{"formula": "BaSr2Sn3O9", "sg": "P4/mmm", "case": "+3% biaxial strain in the (001) plane", "xc": "rigid-ion Morse (force field)", "cell volume per atom [Å³/atom]": 14}
{"formula": "CoPdNi2Ge4", "sg": "Pm", "xc": "r²SCAN", "N(E) within ~0.2 eV of E_F [states/eV per atom]": 0.295}
{"formula": "WMoO6", "sg": "P4/mmm", "xc": "PET-MAD-S 1.6 (machine-learned potential)", "bulk modulus B_0 [GPa]": 219}
{"formula": "EuY2Se4", "sg": "Pnma", "xc": "PBE+U", "total magnetic moment per atom [μB per atom]": 1.0}
{"formula": "TlI", "case": "sheet, +1% biaxial strain in its plane", "xc": "LDA", "average electron effective mass [m₀]": 0.22}
{"formula": "TiTaNb2Ir8", "sg": "R3m", "xc": "r²SCAN+rVV10", "computed bandgap [eV]": 0.0}
{"formula": "SnZnSeTe", "sg": "R3m", "xc": "PBEsol", "N(E) within ~0.2 eV of E_F [states/eV per atom]": 0.255, "mean Fermi speed [10⁵ m/s]": 6.568}
{"formula": "SrLi4CTe", "sg": "R3m", "case": "at 9 GPa", "xc": "PET-OMat-S (machine-learned potential)", "lowest zone-centre optic mode frequency (negative when imaginary) [cm⁻¹]": 89.16}
{"formula": "Si4C3Ge", "sg": "R3m", "xc": "rev-vdW-DF2", "N(E) within ~0.2 eV of E_F [states/eV per atom]": 0.245}
{"formula": "ScSbSeTe2", "case": "nanosheet, +0.5% uniaxial strain along a shortest lattice vector", "xc": "PBE", "mean nearest-neighbor separation [Å]": 2.906, "thickness excluding van der Waals radii [Å]": 6.881, "minimum first-shell coordination distance d_min of Sb [Å]": 2.964, "distance from Sb to its farthest first-shell neighbor [Å]": 3.074, "transverse in-plane strain ε_trans [%]": -0.124}
{"formula": "Ca2H2ClBr", "sg": "P4mm", "xc": "HSE06", "computed bandgap [eV]": 5.2}
{"formula": "zinc-blende GaN", "sg": "F-43m", "case": "at 4.5 GPa", "xc": "PET-OMAD-S (machine-learned potential)", "cell volume per atom [Å³/atom]": 11, "experimental value": "GaN (P63mc) at ambient pressure: volume 11.52 Å³/atom (diffraction)"}
{"formula": "rock-salt RbF", "sg": "Fm-3m", "xc": "HSE06@PBE", "computed E_g^dir [eV]": 7.980, "experimental value": "band gap 10.3 eV (rock salt, mostly low-temperature values)"}
{"formula": "Pb5SeTe4", "sg": "R-3m", "xc": "LAK", "remark": "doubtful", "average electron effective mass [m₀]": 0.18}
{"formula": "V3Ir5C2", "sg": "P4/mbm", "xc": "PBE", "total magnetic moment per atom [μB per atom]": 0.0}
{"formula": "TiTaNbC3", "sg": "P3m1", "case": "+1.5% biaxial strain in the (10-10) plane", "xc": "PBE", "N(E) within ~0.2 eV of E_F [states/eV per atom]": 0.321}
{"formula": "Ba4GaTaO8", "sg": "C2/m", "xc": "MACE-MPA-0 (machine-learned potential)", "formation enthalpy [eV per atom]": -2.8}
{"formula": "Ga6S7", "sg": "P21/m", "xc": "PBEsol", "remark": "without LO-TO splitting", "maximum zone-center phonon frequency (no LO-TO splitting) [cm⁻¹]": 351}
{"formula": "Pb4SSe2Te", "sg": "Pmm2", "xc": "WC", "remark": "without LO-TO splitting", "maximum zone-center phonon frequency (no LO-TO splitting) [cm⁻¹]": 174}
{"formula": "SnMgO2", "sg": "Imma", "case": "+3% biaxial strain in the (001) plane, other dimensions held", "xc": "HSE06", "computed E_g^dir [eV]": 2.691}
{"formula": "ordered Sc0.75Al0.25N", "sg": "P21/m", "case": "-1.2% biaxial strain in the (001) plane", "xc": "PET-MAD-S 1.6 (machine-learned potential)", "cell volume per atom [Å³/atom]": 10}
{"formula": "TiVO4", "sg": "P-421m", "case": "+3% uniaxial strain along [110]", "xc": "PBEsol", "a-axis length [Å]": 4.624, "unit cell dimension c [Å]": 5.739, "volumetric mass density [g/cc]": 4.409, "mean nearest-neighbor separation [Å]": 1.865, "minimum first-shell coordination distance d_min of V [Å]": 1.803, "distance from V to its farthest first-shell neighbor [Å]": 2.027}
{"formula": "cubic HgTe", "sg": "F-43m", "case": "+1.6% uniaxial strain along [001]", "xc": "PBE0", "computed bandgap [eV]": 0.0, "experimental value": "unstrained HgTe (F-43m): band gap 0 eV (a semimetal, at an unstated temperature)"}
{"formula": "Ga4P2AsSb", "sg": "Amm2", "case": "-1.5% uniaxial strain along [100]", "xc": "optB88-vdW", "computed bandgap [eV]": 0.0}